DFT results

crystal	space group	method	result	observed
MnFeGa	P63/mmc	r2SCAN meta-GGA	minimum manganese–gallium bond distance d_min 2.44 Å; Fe–Fe nearest-neighbor distance 2.55 Å	-
CaAg2Al2	P4/nmm	r2SCAN meta-GGA	colour parameter L* 88; a* -5; CIELAB b* 9; CIELAB chroma C* 10	-
MgMnO2H2Cl2	P3m1	r2SCAN+U+rVV10	E_f -1.80 eV atom⁻¹	-
FeCaOSe	Cmc21	HSE06 hybrid DFT	calculated electronic band gap 3.03 eV	band gap 2.11 eV (polar orthorhombic layered polymorph (Cmc21), powder, diffuse reflectance UV-visible spectroscopy)
Bi2Mg	Cmcm	r2SCAN+rVV10	mean Mg Bader volume 8.3 Å^3; mean Bi Bader volume 38.2 Å^3	-
HfCuSi2	P4/nmm	r2SCAN meta-GGA	average volume per atom 15.1 Å³/atom	-
FeP2O7	P21	r2SCAN+U	average net Bader charge per Fe atom 2.09 e; average net Bader charge per P atom 3.90 e; average net Bader charge per O atom -1.41 e	-
YTlCs2Br6	P21/c	r2SCAN+rVV10	average net Bader charge per Cs atom 0.86 e; average net Bader charge per Tl atom 0.69 e; average net Bader charge per Y atom 2.09 e; average net Bader charge per Br atom -0.75 e	-
Mn2Ti3Ge3	P63/mcm	r2SCAN meta-GGA	Ge 4p PDOS per atom integrated over occupied states 3.3; occupied Ge 4p band center relative to the Fermi level -3.69 eV	-
AlHf6P2	P-62m	r2SCAN meta-GGA	bare plasma frequency ωpl 2.42 eV; √⟨v_F²⟩ 4.34 ×10⁵ m/s; ρ·λ 37.0 ×10⁻¹⁶ Ω m²; minimum plasma energy ħω_p 1.80 eV; highest plasma frequency ωp in any direction 3.33 eV; resistivity–mean free path product along the best axis 20.0 ×10⁻¹⁶ Ω m²	-
Sr12P5N2	C2/m	r2SCAN+rVV10	P 3p PDOS per atom integrated over occupied states 4.9; occupied P 3p band center relative to the Fermi level -2.37 eV; N 2p PDOS per atom integrated over occupied states 4.8; occupied N 2p band center relative to the Fermi level -2.15 eV	-
MgZnS2	P-4m2	r2SCAN meta-GGA	Zn 3d PDOS per atom integrated over occupied states 10; Zn 3d-band center vs. VBM (occupied states) -5.63 eV; S 3p PDOS per atom integrated over occupied states 5.4; S 3p-band center vs. VBM (occupied states) -1.85 eV	-
GeOF2	P21	r2SCAN+rVV10	average volume per atom 13.4 Å³/atom	-
lutetium niobate	C2/m	r2SCAN meta-GGA	ΔE(VB1–VB2) 0.01 eV	-
LiPa5S8	C2	r2SCAN meta-GGA	mean Li Bader volume 4.0 Å^3; mean Pa Bader volume 19.8 Å^3; mean S Bader volume 22.6 Å^3	-
NiP4O11	P21/c	r2SCAN+U	electric field gradient Vzz at Ni -1.51 ×10²¹ V/m²; nickel electric field gradient (EFG) asymmetry parameter 0.35; magnitude of CQ(Ni) 5.93 MHz; highest Ni NQR frequency 3.02 MHz	-